Q: What does DFT-LDA give for HfTi3Si4 in Pm (+1% biaxial strain in the (001) plane)?
A: The calculated band gap is 0.00 eV.

Task: estimate the Stillinger-Weber (force field) result for Cd3SSeTe in Imm2 (+2% biaxial strain in the (001) plane).
Answer: energy relative to the unstrained cell 5.554 meV/atom and mean in-plane stress, positive in tension 1.538 GPa

Task: estimate the DFT (PBEsol) result for LiBiZr2S6 in No. 25.
Answer: hole mass (harmonic mean over directions) 1.087 m_e

Q: What does MACE-MPA-0 (machine-learned potential) give for MgCdZn2O4 in No. 25 ((100) in-plane biaxial strain of -3%, no out-of-plane cell relaxation)?
A: The energy relative to the unstrained cell is 20.16 meV/atom and the mean in-plane stress, positive in tension is -8.616 GPa.

Measurements on unstrained CdSnO3 (Pnma) find an optical gap of 3.0 eV (at an unstated temperature).
Task: estimate the DFT (PBE) result for CdSnO3 in No. 12 ([010] axis strained uniaxially by -2.4%).
Answer: calculated smallest direct gap 0.665 eV

Measurements on unstrained Lu2Si2O7 (C2/m) find a volume of 12.51 Å³/atom (293 K, diffraction).
Q: What does MACE-MPA-0 (machine-learned potential) give for Lu2Si2O7 in No. 227 ([110] axis strained uniaxially by -1%)?
A: The volume is 9.8 Å³/atom.

Task: estimate the SCAN result for an isolated sheet of GeSSe (+3% equibiaxial in-plane strain).
Answer: lowest optical phonon at the zone centre (negative if imaginary) 131.6 cm⁻¹

Task: estimate the DFT (PBE) result for MgZnHfSe4 in No. 12.
Answer: density 5.727 g/cm³, mean distance to the nearest neighbour 2.537 Å, lattice constant a 13.03 Å, lattice constant b 7.723 Å, lattice constant c 6.782 Å and β of the conventional cell 96.88 °

In experiments on B13N2 (R-3m) at ambient pressure, the volume is 7.00 Å³/atom (297 K, diffraction).
Task: estimate the DFT (PBEsol) result for B13N2 in R-3m (at 16 GPa).
Answer: volume 6.7 Å³/atom

Experimentally, FePd3 (Pm-3m) has a saturation moment per atom of 1.09 μB (Cu3Au type, 0 K, ordered state).
Q: What does DFT (r2SCAN) give for L12 FePd3 in Pm-3m?
A: The magnetic moment is 1.12 μB/atom.

Task: estimate the DFT (PBEsol) result for In4AlPSb4 in No. 99 (at 2 gigapascals).
Answer: volume 24.8 Å³/atom

Q: What does GFN1-xTB (tight binding) give for Ge3Si2C in Imm2 (-1.5% uniaxial strain along [001])?
A: The density of states within about 0.2 eV of the Fermi level is 0.028 states/eV per atom, the energy relative to the unstrained cell is 1.171 meV/atom and the uniaxial stress, positive in tension is -1.295 GPa.

Task: estimate the DFT (PBE) result for NiCoAl in No. 216 (-0.75% biaxial strain parallel to (001)).
Answer: calculated band gap 0.00 eV

In experiments on unstrained CdS (F-43m), the volume is 24.81 Å³/atom (diffraction).
Task: estimate the CHGNet 0.3.0 (machine-learned potential) result for zinc-blende CdS in No. 216 (+1% biaxial strain parallel to (001)).
Answer: volume 26.3 Å³/atom

Q: What does DFT (PBE) give for TaMo2 in No. 69?
A: The density of states within about 0.2 eV of the Fermi level is 0.524 states/eV per atom and the mean Fermi velocity is 7.441 10⁵ m/s.

Task: estimate the LDA (VWN) result for FePtPdNi in Pmmm (-1.2% biaxial strain in the (001) plane).
Answer: density of states within about 0.2 eV of the Fermi level 0.925 states/eV per atom, mean Fermi velocity 2.852 10⁵ m/s, spin polarisation near the Fermi level -58.43 % and largest spin moment on one atom 3.118 μB

Task: estimate the DFT (PBE) result for V5Ga2Sn in No. 69.
Answer: lattice constant a 4.825 Å, lattice constant b 13.95 Å and lattice constant c 14.16 Å

Task: estimate the DFT (PBEsol) result for TaWN2 in No. 25 (Pmm2 ordered phase, 17% dissimilar pairs).
Answer: density of states within about 0.4 eV of the Fermi level 0.333 states/eV per atom and energy relative to the Pmm2 order with 33% unlike pairs 3.009 meV/atom

Task: estimate the SevenNet-l3i5 (machine-learned potential) result for L10 AuAg in P4/mmm (+1% biaxial strain in the (100) plane, other dimensions held).
Answer: lowest optical phonon at the zone centre (negative if imaginary) 86.65 cm⁻¹

Q: What does DFT (PBEsol) give for palmierite-type Sr3V2O8 (under uniaxial strain of +2.4% in the [0001] direction, other dimensions fixed) (remark: without LO-TO splitting)?
A: The highest zone-center phonon is 866 cm-1.

Q: What does PET-OMAD-S (machine-learned potential) give for Hf2TiN3 in No. 12 ([001] axis strained uniaxially by -2%)?
A: The energy relative to the unstrained cell is 4.693 meV/atom and the uniaxial stress, positive in tension is -7.055 GPa.

Task: estimate the DFT (r2SCAN) result for Ta2Nb4CN2 in No. 5 ([001] axis strained uniaxially by -0.5%).
Answer: lattice constant a 5.344 Å, lattice constant b 9.261 Å, lattice constant c 4.923 Å, density 10.54 g/cm³, mean distance to the nearest neighbour 2.163 Å and shortest distance from Nb to its first shell of neighbours 2.167 Å

Task: estimate the DFT (r2SCAN) result for NbW2MoSi8 in No. 65 (+3% biaxial strain parallel to (100)) (remark: doubtful: the average over energy may be far from the value at the Fermi level itself, and can even change the other way).
Answer: density of states within about 0.4 eV of the Fermi level 0.235 states/eV per atom

Q: What does DFT (PBEsol) give for FeCoPt2 in No. 225 (remark: not the ground state)?
A: The volume is 13.3 Å³/atom.